Simulation summary

| formula | symmetry | case | theory | remark | result | lab value |
|---|---|---|---|---|---|---|
| Cs₃MnCl₅ | No. 140 | neutral chlorine vacancy (V_{Cl}) (next to 6 Cs), 36-site supercell | DD-r²SCANH | - | calculated widest gap near the Fermi level 5.951 eV; calculated gap between filled and empty levels 1.326 eV; net spin moment of the cell 19 μB; largest spin moment on one atom 4.538 μB | - |
| K₄PbF₆ | No. 167 | neutral lead vacancy (V_{Pb}), 44-site supercell | hybrid DFT (HSE06) | - | calculated widest gap near the Fermi level 3.868 eV; calculated gap between filled and empty levels 2.146 eV | - |
| Ni2GeO4 | Fd-3m | Si substituting for Ni, 1 in 8 | DFT (PBEsol) | doubtful: the moment doesn't fit the electron count, so bands are partly filled on this k-mesh | calculated widest gap near the Fermi level 0.206 eV; calculated gap between filled and empty levels 0.000 eV | - |
| scandium oxyorthosilicate | No. 141 | neutral silicon vacancy (V_{Si}), 32-site supercell | hybrid DFT (HSE06) | doubtful | calculated widest gap near the Fermi level 2.837 eV | - |
| TiVO₃ | No. 161 | vanadium-site manganese (Mn_{V}), 1 in every 8 substituted | DFT (r2SCAN) | - | calculated widest gap near the Fermi level 0.436 eV; calculated gap between filled and empty levels 0.436 eV | - |
| orthorhombic beryllium silicon nitride | No. 33 | silicon-site sodium (Na_{Si}), 1 in every 8 substituted | r²SCAN+D3(BJ) | - | calculated widest gap near the Fermi level 4.359 eV; calculated gap between filled and empty levels 0.272 eV | - |
| ordered Rb₀.₅K₀.₅PbI₃ | No. 146 | iodine-site tellurium (Te_{I}) (site 1 of 2), 1 in every 18 substituted | vdW-DF-C09 | - | calculated widest gap near the Fermi level 1.756 eV; calculated gap between filled and empty levels 0.033 eV | - |
| AgHgSBr | No. 51 | - | OFR2 | - | calculated widest gap near the Fermi level 1.391 eV; calculated gap between filled and empty levels 1.391 eV | - |
| Y3VO7 | C2221 | neutral Y vacancy (6-fold site), 44-atom cell | hybrid DFT (HSE06) | - | calculated widest gap near the Fermi level 2.161 eV; calculated gap between filled and empty levels 2.161 eV; net spin moment of the cell 3 μB; largest spin moment on one atom 0.784 μB | - |
| In2Al4P3As3 | P3m1 | - | DD-r²SCANH | - | calculated widest gap near the Fermi level 1.874 eV; calculated gap between filled and empty levels 1.874 eV | - |
| ordered Mg₀.₅Cd₀.₅S | No. 115 | magnesium-site copper (Cu_{Mg}), 1 in every 8 substituted | hybrid DFT (HSE06) | - | calculated widest gap near the Fermi level 1.453 eV; calculated gap between filled and empty levels 1.383 eV; net spin moment of the cell 1 μB; largest spin moment on one atom 0.573 μB | - |
| Mg4HfSnO8 | F-43m | In substituting for Sn, 1 in 4 | DFT (PBEsol) | - | calculated widest gap near the Fermi level 2.640 eV; calculated gap between filled and empty levels 0.000 eV | - |
| YMg₁₅C₁₆N₃₂ | No. 166 | - | hybrid DFT (HSE06) | - | calculated widest gap near the Fermi level 4.669 eV; calculated gap between filled and empty levels 0.000 eV | - |
| Cs₂NaAuF₆ | No. 139 | fluorine-site oxygen (O_{F}) (6-fold site), 1 in every 18 substituted | hybrid DFT (HSE06) | doubtful | calculated widest gap near the Fermi level 2.790 eV | - |
| YBiO3 | C2/c | Zn substituting for Bi, 1 in 8 | hybrid DFT (HSE06) | - | calculated widest gap near the Fermi level 2.662 eV; calculated gap between filled and empty levels 1.484 eV; net spin moment of the cell 1 μB; largest spin moment on one atom 0.330 μB | YBiO3 (defective fluorite-type cubic, Fm-3m): smallest direct gap = 3.6 eV (film, spectroscopic ellipsometry and optical transmission) |
| Ge6SSe3Te2 | P3m1 | - | evGW0@PBEsol | - | calculated widest gap near the Fermi level 0.446 eV; calculated gap between filled and empty levels 0.446 eV | - |